Compound & Space group & System & measured & Theory & Remark & Result \\
\hline
BaThCl6 & P-6 & - & - & r²SCAN+rVV10 & - & average volume per atom 28.3 Å³/atom \\
Pd30In2Bi8O & P4/mmm & no spin & - & r2SCAN meta-GGA & - & theoretical density 12.29 g/cm³; cohesive energy of the solid 3.90 eV atom⁻¹; density of states at the Fermi level 0.386 per eV per atom \\
LiSrSb & Pnma & - & volume 27.29 Å³/atom (diffraction) & HSE06+D3 & - & average volume per atom 25.3 Å³/atom \\
LaAg5Cd7 & Imm2 & - & - & r²SCAN+rVV10 & - & formation energy -0.17 eV atom⁻¹ \\
SiSe & Pmna & - & - & HSE06 hybrid DFT & - & theoretical bandgap 1.13 eV \\
YZrSn & P4/nmm & - & - & r2SCAN meta-GGA & the magnetic order is undecided & largest atomic magnetic moment 0.12 μ_B; magnetic polarization J 0.02 T; unsigned degree of spin polarisation at E_F 20 %; energy gain of the FM state over the most stable alternative spin configuration 1 meV per magnetic atom \\
(110)-oriented CsCl-type OsAl surface & - & - & - & r2SCAN meta-GGA & - & work function Φ 4.90 eV \\
(010)-oriented Ti3MoC3 surface & Cmcm & - & - & DFT (PBEsol) & - & work function Φ 4.11 eV \\
(0001)-oriented hexagonal close-packed Ru surface & - & - & work function 5.52 eV (single crystal, (0001) face, photoemission) & r2SCAN meta-GGA & - & work function Φ 5.01 eV \\
Mg2HgZnS4 & I-42m & neutral S-site vacancy, S-rich conditions & - & r2SCAN meta-GGA & - & E_f 2.68 eV \\
(11-23)-oriented Pr2Mn4Co13 surface & R3m & - & - & r2SCAN meta-GGA & - & E_surf 1.74 J m⁻² \\
MgNi & Pm-3m & - & - & r2SCAN meta-GGA & - & theoretical density 5.02 g/cm³; signed distance to the hull of all other phases (positive above) 56 meV/atom; cohesive energy of the solid 3.27 eV atom⁻¹; density of states at the Fermi level 0.31 per eV per atom \\
(111)-oriented KAgTeS3 surface & P2_1/c & - & - & HSE06, as a correction to r²SCAN+rVV10 & - & ionisation energy (IE) of the most stable crystal face calculated with HSE06 5.65 eV; EA (HSE06) 2.93 eV \\
Ca5Ni9P7 & P-6 & - & - & r2SCAN meta-GGA & - & shear modulus 40 GPa; Young's modulus 102 GPa \\
Lu2Zr2O7 & C2/m & - & - & r2SCAN meta-GGA & - & energy of the self-trapped electron level below the conduction band edge 1.33 eV; E_ST (electron) 0.16 eV; E_CBM − E_level for an electron self-trapped on zirconium 1.33 eV \\
Ni3B & Pnma & (031) surface, no spin & - & DFT (PBEsol) & - & work function Φ 5.21 eV \\
Ca2NiTeO6 & P2_1/c & - & - & r²SCAN+U & - & bulk modulus K 151 GPa \\
LiGdZn2Ge2 & P-3m1 & - & - & r2SCAN meta-GGA & the magnetic order is undecided & magnetic moment 1.17 μB/atom \\
CaZn2In & Pmma & - & - & r2SCAN meta-GGA & - & average volume per atom 20.9 Å³/atom \\
Cu2MgSnTe4 & I-42m & carriers: holes & - & HSE06 with spin-orbit coupling where it matters, at 300 K & - & density of states effective mass of holes calculated with the HSE06 hybrid functional 0.67 m₀ \\
PbMg4Fe3P16O48 & P-1 & - & - & r²SCAN+U & - & theoretical E_g (with SOC) 3.52 eV \\
Sr3MoO6 & R-3 & Na in an interstitial position & - & r²SCAN, against HSE06's band edges & - & donor energy level below the bottom of the conduction band 0.98 eV; distance of the deepest charge transition level from the closer band edge 0.98 eV \\
PtSnTe & P2_13 & - & - & r²SCAN+rVV10 & - & formation energy -0.57 eV atom⁻¹ \\
Tl6PbI8 & Fm-3m & - & - & r²SCANh & - & formation energy -0.78 eV atom⁻¹ \\
(2-21)-oriented Li5Ni2CoMn2O10 surface & P1 & - & - & r²SCAN+U+rVV10 & - & semi-local DFT electron affinity (EA) 3.57 eV; semilocal ionisation potential IP = E_vac − E_V 5.30 eV \\
MgHfO3 & R-3 & neutral O-site vacancy, O-rich conditions & - & r2SCAN meta-GGA & - & E_f 7.20 eV \\
Rb2Ba3I8 & C2/m & - & - & r²SCAN+rVV10 & - & average volume per atom 55.9 Å³/atom \\
Na3GaS3 & P2_1/c & - & - & r2SCAN meta-GGA & - & formation energy -1.23 eV atom⁻¹ \\
Hf3SiC2 & P63/mmc & (10-11) surface & - & r2SCAN meta-GGA & - & E_surf 2.30 J m⁻² \\
Ag2PbSeS2 & Cmc2_1 & - & - & HSE06+D3 & - & average volume per atom 25.4 Å³/atom \\
RbWOBr4 & C2/m & - & - & r²SCAN+rVV10 & - & magnetic moment 0.00 μB/atom \\
(001)-oriented La2Mn2Si2C surface & C2/m & slab: large & - & r2SCAN meta-GGA & - & E_ad of H using r²SCAN -0.42 eV; E_ad of N using r²SCAN -0.59 eV; r2SCAN adsorption energy of H relative to that of N 0.17 eV \\